| compound | space group | system | theory | remark | result | measured |
|---|---|---|---|---|---|---|
| Al4SbAs3 | P-43m | - | DFT-LDA | - | computed band gap 0.64 eV | - |
| MAX-phase Nb<sub>2</sub>CGa | - | - | DFT (PBEsol) | - | density 7.832 g/cm³; mean distance to the nearest neighbour 2.329 Å; lattice constant a 3.119 Å; lattice constant c 13.46 Å; mean distance from the Ga site to its 12 nearest neighbours 2.965 Å | density 7.73 g/cm³ (theoretical density from lattice parameters), a = 3.13, c = 13.56 Å |
| FeSi-type ruthenium monosilicide | P2<sub>1</sub>3 | - | DFT (PBEsol) | - | volume 12.9 Å³ per atom | - |
| Rb<sub>4</sub>Cl<sub>3</sub>F | Pm-3m | - | DFT (PBEsol) | - | volume 32.6 Å³ per atom | - |
| GaBP<sub>2</sub> | P-4m2 | - | PET-MAD-S 1.6 (machine-learned potential) | - | elastic constant C44 104.8 GPa; Poisson's ratio (Hill average) 0.207; Vickers hardness (empirical estimate) 12.86 GPa; longitudinal speed of sound in a polycrystal 7.799 km/s; transverse speed of sound in a polycrystal 4.738 km/s; elastic Debye temperature 623.9 K | - |
| Heusler ScPd<sub>2</sub>Sn | Fm-3m | - | DFT (PBEsol) | - | volume 17.1 Å³ per atom | volume 17.19 Å³/atom (diffraction) |
| cristobalite-type boron phosphate | I-4 | - | DFT-LDA | - | volume 10.1 Å³ per atom | volume 10.38 Å³/atom (diffraction) |
| Ga<sub>2</sub>AlBN<sub>4</sub> | P-42m | - | DFT (PBEsol) | without LO-TO splitting | highest zone-center phonon frequency 752 cm⁻¹ | - |
| hexagonal close-packed yttrium | - | +0.5% biaxial strain in the (0001) plane | r2SCAN meta-GGA | - | resistivity times mean free path, ρλ (in the basal plane) 17.00 10⁻¹⁶ Ω m²; resistivity times mean free path, ρλ (along c) 6.398 10⁻¹⁶ Ω m²; energy relative to the unstrained cell 0.422 meV/atom; mean in-plane stress, positive in tension 0.467 GPa | - |
| NaCl-type scandium monoselenide | - | - | DFT (PBEsol) | - | bulk modulus 92 GPa | - |
| SrCd<sub>2</sub>Sb<sub>2</sub> | P-3m1 | - | DFT (PBE) | - | volume 31.2 Å³ per atom | volume 30.04 Å³/atom (diffraction) |
| NbSiAs | P4/nmm | at 6 GPa | DFT (PBEsol) | - | volume 15.3 Å³ per atom | NbSiAs (P4/nmm) at ambient pressure: volume 16.04 Å³/atom (diffraction) |
| rock-salt zinc oxide | Fm-3m | - | DFT (PBEsol) | - | mean electron effective mass 0.18 electron masses | ZnO (P63mc): electron mass 0.27 m_e (mean value) |
| rock-salt RbCl | Fm-3m | at 0.5 GPa | GW (G₀W₀@LDA) | - | computed band gap 7.91 eV | RbCl (NaCl type, Fm-3m) at ambient pressure: band gap 8.2 eV |
| AlH3 | R-3c | at 20 GPa | DFT (PBEsol) | - | hole mass (harmonic mean over directions) 0.589 m_e; shear modulus (Hill average) 79.81 GPa; Young's modulus (Hill average) 195.4 GPa; elastic constant C11 221.7 GPa; elastic constant C12 52.91 GPa | - |
| zinc-blende ZnS | - | +2.25% shear strain between [001] and [110] | RPBE+D3 | - | computed smallest direct gap 2.245 eV | unstrained ZnS (β, zincblende, F-43m): band gap 3.84 eV |
| AlBP2 | P-4m2 | - | DFT (PBE) | - | volume 16.0 Å³ per atom | - |
| GaBPSb | P3m1 | -1.5% uniaxial strain along [0001] | DFT (PBEsol) | - | elastic Debye temperature 442.6 K | - |
| Al<sub>2</sub>PAs | I-42d | - | DFT (PBEsol) | - | hole mass (harmonic mean over directions) 0.289 m_e; shear modulus (Hill average) 42.51 GPa; Young's modulus (Hill average) 108.2 GPa; elastic constant C11 117.6 GPa; elastic constant C12 60.19 GPa | - |
| C15 SrIr<sub>2</sub> | - | -3% biaxial strain in the (001) plane | PET-MAD-S 1.6 (machine-learned potential) | - | volume 18.6 Å³ per atom | - |
| Ca<sub>2</sub>ZnN<sub>2</sub> | I4/mmm | at 8 GPa | GW (G₀W₀@PBE) | - | computed band gap 1.29 eV | Ca2ZnN2 (crystalline Ca2ZnN2, I4/mmm) at ambient pressure: band gap 1.6 eV (powder) |
| TiRhIrAl | P4mm | - | DFT (PBEsol) | without LO-TO splitting | highest zone-center phonon frequency 365 cm⁻¹ | - |
| β-lithium nitride | - | - | DFT (PBE) | - | volume 8.7 Å³ per atom | Li3N (P6/mmm): volume 11.36 Å³/atom (diffraction) |
| InGaAlP3 | P3m1 | +1.6% uniaxial strain along [0001] | DFT (PBEsol) | - | lowest optical phonon at the zone centre (negative if imaginary) 59.14 cm⁻¹; mean lattice thermal conductivity at 300 K 31.99 W/(m K); lattice thermal conductivity across the c axis at 300 K 36.55 W/(m K); lattice thermal conductivity along the c axis at 300 K 22.87 W/(m K); mean lattice thermal conductivity at 300 K with a single isotope of each element 32.54 W/(m K) | - |
| hcp Sc | P63/mmc | at 1.5 GPa | PW91 | - | volume 23.8 Å³ per atom | Sc (P63/mmc) at ambient pressure: volume 24.97 Å³/atom (diffraction) |
| NbWMo<sub>2</sub> | Fm-3m | - | r2SCAN meta-GGA | - | bulk modulus 262 GPa | - |
| Na<sub>2</sub>HgO<sub>2</sub> | I4/mmm | at 2.5 GPa | PET-OMAD-S (machine-learned potential) | - | mean lattice thermal conductivity at 300 K 6.788 W/(m K); lattice thermal conductivity across the c axis at 300 K 6.538 W/(m K); lattice thermal conductivity along the c axis at 300 K 7.289 W/(m K); mean lattice thermal conductivity at 300 K with a single isotope of each element 6.834 W/(m K) | - |
| potassium calcium fluoride fluoroperovskite | Pm-3m | - | GW (G₀W₀@PBE) | - | computed band gap 9.93 eV | KCaF3 (Pnma): band gap 10.86 eV |
| CsCl-type MgAg | - | - | DFT (PBEsol) | - | lattice constant a 3.283 Å; density 6.202 g/cm³; mean distance to the nearest neighbour 2.843 Å; shortest distance from Ag to its first shell of neighbours 2.843 Å; longest distance from Ag to its first shell of neighbours 2.843 Å | a = 3.313 Å (295 K), density 6.089 g/cm³ (beta', single crystal, 150 K) |
| Ag2CuTi | P3m1 | - | PET-OMat-S (machine-learned potential) | without LO-TO splitting | highest zone-center phonon frequency 236 cm⁻¹ | - |
| maldonite (Au<sub>2</sub>Bi) | - | - | DFT (PBEsol) | - | bulk modulus 123 GPa | - |
| B2 RuAl | Pm-3m | - | DFT (PBEsol) | - | density of states within about 0.2 eV of the Fermi level 0.772 states/eV per atom; mean Fermi velocity 5.696 10⁵ m/s; shear modulus (Hill average) 116.4 GPa; Young's modulus (Hill average) 296.8 GPa; elastic constant C11 342.2 GPa; elastic constant C12 159.2 GPa | shear modulus 106 GPa (polycrystal, experimental column of Table 8), Young's modulus 267 GPa |